Simulation summary

formula; symmetry; theory; atomic volume [A^3/atom]; experiment
Ti3Fe4Ge4; #71; r²SCAN; 14.4; -
Mg6GaSn2; #71; r²SCAN; 24.6; -
Ti2Rh6B; Fm-3m; r²SCAN; 13.4; -
TiSnBi; #70; r²SCAN; 23.1; -
Sc6Co5Cu; #71; r²SCAN; 15.9; -
Cr2IrC; #194; r²SCAN; 11.1; -
Ba3SrMg8; #160; r²SCAN; 33.5; -
EuRh2Ga8; #55; r²SCAN; 17.2; -
LuNi4Cd; F-43m; r²SCAN; 13.7; -
C18H15BrF3NO; #1; r2SCAN+rVV10; 10.1; volume = 10.73 Å³/atom (233 K, diffraction)
MnCoGa; #107; r²SCAN; 12.8; -
Sr3CdBr6Cl2; #12; r2SCAN+rVV10; 33.6; -
Sc2Sb; #139; r²SCAN; 23.4; Sc2Sb (P4/nmm): volume = 23.09 Å³/atom (293 K, diffraction)
ZrNi2Pt; P4/mmm; r²SCAN; 14.1; -
Cs2HgCdBr6; #14; r2SCAN+rVV10; 33.8; -
Co2ZnGa2; #127; r²SCAN; 12.9; -
NiAlCrO4; #91; r2SCAN+U; 9.7; -
Rb2Au3Sn2; #14; r²SCAN; 34.1; -
K5As3O10; #19; r²SCAN; 17.0; -
Zr2Co3Ru; #166; r²SCAN; 14.7; -
Na2Sc2HfSe6; #12; r2SCAN+rVV10; 24.2; -
Li2MnWO6; #146; r2SCAN+U; 9.4; -
PdAg2Bi; F-43m; r²SCAN; 19.3; -
TaFe3Ni12; P4/mmm; r²SCAN; 11.2; -
C13H8AgF3N4O3S2; #2; r2SCAN+rVV10; 11.0; -
Ni3Bi4; #12; r²SCAN; 21.6; -
SrCuTeO6; #149; r²SCAN; 13.6; -
BaZnGa2Al; #119; r²SCAN; 22.1; -
Ca2CuScO3Se; #129; r²SCAN; 15.1; -
BaAu2Si2; P4/nmm; r²SCAN; 21.3; -
C6H4O4N2·2H2O; #2; r2SCAN+rVV10; 8.5; volume = 9.38 Å³/atom (293 K, diffraction)
Sr2Ir3PdSn4; #115; r²SCAN; 22.6; -